Computed values

According to HSE06 hybrid DFT, orthorhombic Mg2SeS [Pna2_1] has a computed bandgap energy of 4.03 eV.
According to r²SCANh, monoclinic GeNbWO5N [Cc] has a computed bandgap energy of 1.92 eV.
At the HSE06 hybrid DFT level, monoclinic CsSbH [C2/m] shows a computed bandgap energy of 1.23 eV.
According to DD-RSH-CAM with spin-orbit coupling, rhombohedral Li2MgSe2 [R3m] has a computed bandgap energy of 3.85 eV.
According to HSE06 hybrid DFT, orthorhombic Li2Zn2InGa5As8 [Pmm2] has a computed bandgap energy of 1.02 eV.
At the r2SCAN meta-GGA level, rhombohedral Ta3C2N [R-3m] shows a computed bandgap energy of 0.00 eV.
At the HSE06 hybrid DFT level, orthorhombic CsRb2InAs2 [Ibam] shows a computed bandgap energy of 1.03 eV.
At the HSE06+D3 level, hexagonal RbBrCl2 [P6_3/mmc] shows a computed bandgap energy of 3.60 eV.
According to r²SCANh, orthorhombic In2TiO5 [Pnma] has a computed bandgap energy of 3.61 eV.
According to HSE06 hybrid DFT, KBC5 [Amm2] has a computed bandgap energy of 0.00 eV.
In experiments on SrLaCuS3 (alloy, Pnma), the band gap is 1.86 eV (diffuse reflectance). According to HSE06 hybrid DFT, orthorhombic SrLaCuS3 [Pnma] has a computed bandgap energy of 2.03 eV.
At the HSE06 hybrid DFT level, ZnIn2SiAs4 [I-4] shows a computed bandgap energy of 1.03 eV.